{"compound": "orthorhombic Sb1 Sn3 Te2", "space_group": "Immm, No. 71", "method": "r2SCAN+rVV10, from the Fermi surface", "average plasma frequency [eV]": 5.05}
{"compound": "triclinic Ca4 Nb2 O12 Ti1 Zr1", "space_group": "P1̄, No. 2", "method": "r2SCAN, from the Fermi surface", "average plasma frequency [eV]": 1.93}
{"compound": "orthorhombic Pd2 Si1", "space_group": "Pnma, No. 62", "method": "r2SCAN, from the Fermi surface", "average plasma frequency [eV]": 4.24, "observed": "Pd2 Si1 (P-62m): plasma energy = 2.8 eV (Drude fit to optical constants)"}
{"compound": "orthorhombic Bi1 Ge3 O8", "space_group": "Immm, No. 71", "method": "r2SCAN, from the Fermi surface", "average plasma frequency [eV]": 2.48}
{"compound": "orthorhombic Be2 Cu6 Si3", "space_group": "Ibam, No. 72", "method": "r2SCAN, from the Fermi surface", "average plasma frequency [eV]": 4.38}
{"compound": "tr6-CaGe₂", "method": "r2SCAN, from the Fermi surface", "average plasma frequency [eV]": 1.47}
{"compound": "trigonal Al4 Ga1", "space_group": "P3̄m1, No. 164", "method": "r2SCAN, from the Fermi surface", "average plasma frequency [eV]": 9.93}
{"compound": "tetragonal As1 Se1 Zn2", "space_group": "P4̄m2, No. 115", "method": "r2SCAN, from the Fermi surface", "average plasma frequency [eV]": 3.98}
{"compound": "tetragonal Cs1 La1 Ni8 P8 Sr2", "space_group": "P4/nmm, No. 129", "method": "r2SCAN, from the Fermi surface", "average plasma frequency [eV]": 4.13}
{"compound": "Zr2TiPd", "space_group": "Cmcm", "method": "r2SCAN, from the Fermi surface", "average plasma frequency [eV]": 2.25}
{"compound": "tetragonal B4 Th1", "space_group": "P4/mbm, No. 127", "method": "r2SCAN, from the Fermi surface", "average plasma frequency [eV]": 4.87}
{"compound": "Sn2OF5", "space_group": "C2", "method": "r2SCAN, from the Fermi surface", "average plasma frequency [eV]": 3.37}
{"compound": "monoclinic Al1 Cu5 Si1", "space_group": "Cm, No. 8", "method": "r2SCAN, from the Fermi surface", "average plasma frequency [eV]": 6.99}
{"compound": "TiW3", "space_group": "Immm", "method": "r2SCAN, from the Fermi surface", "average plasma frequency [eV]": 5.71}
{"compound": "hexagonal Ba1 Ge2 Ni3", "space_group": "P6₃/mmc, No. 194", "method": "r2SCAN, from the Fermi surface", "average plasma frequency [eV]": 4.46}
{"compound": "Cu5Te4", "space_group": "P4mm", "method": "r2SCAN, from the Fermi surface", "average plasma frequency [eV]": 3.87}
{"compound": "trigonal Bi2 Sb2 Sn1", "space_group": "P3̄m1, No. 164", "method": "r2SCAN, from the Fermi surface", "average plasma frequency [eV]": 2.26}
{"compound": "tetragonal As1 Co1 Na1", "space_group": "P4/nmm, No. 129", "method": "r2SCAN, from the Fermi surface", "average plasma frequency [eV]": 2.77}
{"compound": "tetragonal S4 Ta14 Te18 Zn19", "space_group": "P4̄m2, No. 115", "method": "r2SCAN, from the Fermi surface", "average plasma frequency [eV]": 1.70}
{"compound": "In3SnO6", "space_group": "R-3", "method": "r2SCAN, from the Fermi surface", "average plasma frequency [eV]": 3.58}
{"compound": "tetragonal C2 Re1 Ta3", "space_group": "P4mm, No. 99", "method": "r2SCAN, from the Fermi surface", "average plasma frequency [eV]": 5.30}
{"compound": "tetragonal Cu3 Mn1", "space_group": "P4/mmm, No. 123", "method": "r2SCAN, from the Fermi surface", "average plasma frequency [eV]": 5.14}
{"compound": "Ag3Au2In", "space_group": "C2/m", "method": "r2SCAN, from the Fermi surface", "average plasma frequency [eV]": 8.10}
{"compound": "Sr2PbNbO6", "space_group": "P21/c", "method": "r2SCAN, from the Fermi surface", "average plasma frequency [eV]": 2.47}